First-principles data

## scheelite-type BaWO4
AM05 results
remark: without LO-TO splitting
ω_max(Γ): 924 cm⁻¹
lab value: highest zone-centre phonon = 925 cm⁻¹ (spontaneous Raman)

## monoclinic CuO (space group C2/c)
HSE06+D3 results
remark: without LO-TO splitting
ω_max(Γ): 682 cm⁻¹
lab value: highest zone-centre phonon = 633.5 cm⁻¹ (monoclinic tenorite, powder, in situ Raman)

## xenotime ErPO4
r²SCAN results
remark: without LO-TO splitting
ω_max(Γ): 1065 cm⁻¹
lab value: highest zone-centre phonon = 1058 cm⁻¹ (295 K, micro-Raman)

## rock-salt SrO (space group Fm-3m)
LAK results
remark: without LO-TO splitting
ω_max(Γ): 228 cm⁻¹
lab value: highest zone-centre phonon = 227 cm⁻¹ (infrared dielectric response)

## Ba3V2O8 (space group R-3m)
r2SCANh results
remark: without LO-TO splitting
ω_max(Γ): 890 cm⁻¹

## Co3O4 (space group Fd-3m)
PET-OMat, harmonic, on a structure that the potential relaxed and DFT didn't results
remark: without LO-TO splitting
ω_max(Γ): 684 cm⁻¹
lab value: highest zone-centre phonon = 688 cm⁻¹ (cubic spinel, powder, Raman spectroscopy)

## alpha-KLuW2O8
r2SCAN0 results
remark: without LO-TO splitting
ω_max(Γ): 987 cm⁻¹

## zinc-blende GaN (space group F-43m)
r2SCAN+D3 results
remark: without LO-TO splitting
ω_max(Γ): 553 cm⁻¹
lab value: highest zone-centre phonon = 552 cm⁻¹

## antifluorite Mg2Si
PET-MAD, harmonic, on a structure that the potential relaxed and DFT didn't results
remark: without LO-TO splitting
ω_max(Γ): 283 cm⁻¹
lab value: highest zone-centre phonon = 266.9 cm⁻¹ (300 K, infrared-active TO mode)

## anatase TiO2
BLYP results
remark: without LO-TO splitting
ω_max(Γ): 590 cm⁻¹
lab value: highest zone-centre phonon = 639 cm⁻¹ (anatase, powder, Raman)

## zinc-blende BP (space group F-43m)
vdW-DF3-opt2 results
remark: without LO-TO splitting
ω_max(Γ): 803 cm⁻¹
lab value: highest zone-centre phonon = 794 cm⁻¹ (zinc blende, 300 K, Raman scattering)

## chalcopyrite-type ZnGeP2
r2SCAN+D3 results
remark: without LO-TO splitting
ω_max(Γ): 402 cm⁻¹
lab value: highest zone-centre phonon = 399 cm⁻¹ (optical phonon spectroscopy)